1. L12 LaPd<sub>3</sub> (space group Pm-3m, no. 221), -1% (001) biaxial strain: PET-MAD-S 1.6 (machine-learned potential) volume 18.3 A^3/atom; vs measured: unstrained LaPd3 (Pm-3m): volume 18.85 Å³/atom (diffraction)